DFT results

As measured, unstrained CdTe (zincblende, F-43m) has a band gap of 1.4 eV. cadmium telluride (-1.2% biaxial strain in the (001) plane) was studied in WC, where its calculated smallest direct gap equals 0.632 eV.

GeIn3SbSe7 (P3m1) (-0.75% biaxial strain in the (0001) plane) was studied in PBE0, where its calculated smallest direct gap equals 1.616 eV.

Experiment gives BN (hexagonal (h-BN), P63/mmc) a smallest direct gap of 6.4 eV (film, 300 K, photocurrent spectroscopy). Within GW (G₀W₀@PBEsol), h-BN (P63/mmc) (-2.4% biaxial strain in the (0001) plane) is found to have a calculated smallest direct gap of 5.373 eV.

Within DFT (LDA), Cs2BrI (P4/mmm) is found to have a calculated smallest direct gap of 3.393 eV.

PZT 50/50 (P4mm) was studied in GW (G₀W₀@PBE), where its calculated smallest direct gap equals 3.272 eV.

PbZnSe2 (R3m) (on the lattice of PbCdSe2) was studied in HSE06@PBE, where its calculated smallest direct gap equals 1.501 eV.

LuScAl2O6 (P4/mmm) was studied in PBEsol+U, where its calculated smallest direct gap equals 2.114 eV.

Within DFT (LDA), Sc2InAlN4 (P2/m) (-0.5% biaxial strain in the (001) plane) is found to have a calculated smallest direct gap of 1.359 eV.

rock salt calcium telluride (Fm-3m) (at 0.5 GPa) was studied in GW (G₀W₀@PBE), where its calculated smallest direct gap equals 4.091 eV.

Measurements on TiO2 (anatase, I41/amd) find a smallest direct gap of 3.5 eV. Within hybrid DFT (HSE06), titanium dioxide-II (Pbcn) is found to have a calculated smallest direct gap of 4.122 eV.

ScGe2SbSe5 (P3m1) (+3% uniaxial strain along [1-100], other dimensions held) was studied in rev-vdW-DF2, where its calculated smallest direct gap equals 0.649 eV.

In the lab, unstrained BeSe (zincblende, F-43m) shows a smallest direct gap of 5.5 eV (direct gap at zone centre). zinc blende beryllium selenide (-3.6% uniaxial strain along [111]) was studied in GW (G₀W₀@LDA), where its calculated smallest direct gap equals 5.318 eV.

Within hybrid DFT (HSE06), a 2D sheet of Y2Te2Se is found to have a calculated smallest direct gap of 2.168 eV.

Within DFT (PBE), SnGeTe2 (Cm) (+0.75% biaxial strain in the (001) plane) is found to have a calculated smallest direct gap of 0.470 eV.

Within PBE0@PBE, BaSrHf2O6 (P4/mmm) (+1.6% biaxial strain in the (110) plane) is found to have a calculated smallest direct gap of 6.201 eV.

GaB2P3 (Cmc21) (+2.4% biaxial strain in the (100) plane) was studied in HSE06@PBE, where its calculated smallest direct gap equals 1.452 eV.

WMoSSe3 (Cm) (+3.6% shear strain between [010] and [100]) was studied in HSE06@PBE (remark: doubtful: the k-points may have missed a band edge, or a crossing of bands), where its calculated smallest direct gap equals 1.784 eV.

In experiments on unstrained Li2GeTeO6 (R3), the band gap is 4.65 eV (powder, diffuse reflectance). Li2GeTeO6 (R3) (-1% biaxial strain in the (0001) plane) was studied in DFT (PBEsol), where its calculated smallest direct gap equals 1.772 eV.

Within GW (G₀W₀@PBE), MoSeTe (P6_3mc) is found to have a calculated smallest direct gap of 1.569 eV.

Experimentally, GaAlO3 (alloy, R-3c) has a band gap of 6.45 eV (film, XPS energy-loss onset). GaAlO3 (R3) was studied in r2SCAN+D4, where its calculated smallest direct gap equals 4.907 eV.

K2Sn2Se5 (C2/c) (+1% biaxial strain in the (010) plane) was studied in DFT (PBEsol), where its calculated smallest direct gap equals 1.117 eV.

HfSnSe4 (P-3m1) was studied in GW (G₀W₀@PBE), where its calculated smallest direct gap equals 1.508 eV.

In the lab, AlAs (F-43m) shows a smallest direct gap of 3.13 eV (Γ point). wurtzite aluminum arsenide (P6_3mc) was studied in LDA (VWN), where its calculated smallest direct gap equals 1.653 eV.

Ag5PS4I2 (Amm2) (+1% biaxial strain in the (001) plane) was studied in DFT (PBEsol), where its calculated smallest direct gap equals 1.261 eV.

In experiments on MgSiN2 (Pna21), the smallest direct gap is 6.35 eV (film, optical transmittance). chalcopyrite magnesium silicon nitride was studied in GLLB-SC, where its calculated smallest direct gap equals 6.624 eV.

In experiments on AlP (F-43m), the smallest direct gap is 3.6 eV (298 K). 2H-aluminum phosphide was studied in HSE06@PBE, where its calculated smallest direct gap equals 3.233 eV.

Na2FBr (R-3m) was studied in DFT (PBEsol), where its calculated smallest direct gap equals 3.007 eV.

Within hybrid DFT (HSE06), PbZnSSe (P3m1) is found to have a calculated smallest direct gap of 2.258 eV.

CsCu2I3 (Cmcm) was studied in DFT (PBEsol), where its calculated smallest direct gap equals 2.117 eV.

Experimentally, KSrCO3F (P-6m2) has an optical gap of 6.36 eV (single crystal, UV transmission cut-off wavelength). Within PBEsol+D3(BJ), KSrCO3F (P-6m2) is found to have a calculated smallest direct gap of 4.052 eV.

Measurements on unstrained BaZr0.5Sn0.5O3 (alloy, Pm-3m) find a band gap of 4.2 eV (UV-vis diffuse reflectance at room temperature). Within HSE06@PBE, Ba2ZrSnO6 (P4/mmm) (+3.6% biaxial strain in the (110) plane) is found to have a calculated smallest direct gap of 4.870 eV.

Sn4S7Se (R3m) (+2.4% uniaxial strain along [11-20]) was studied in DFT (PBEsol), where its calculated smallest direct gap equals 0.768 eV.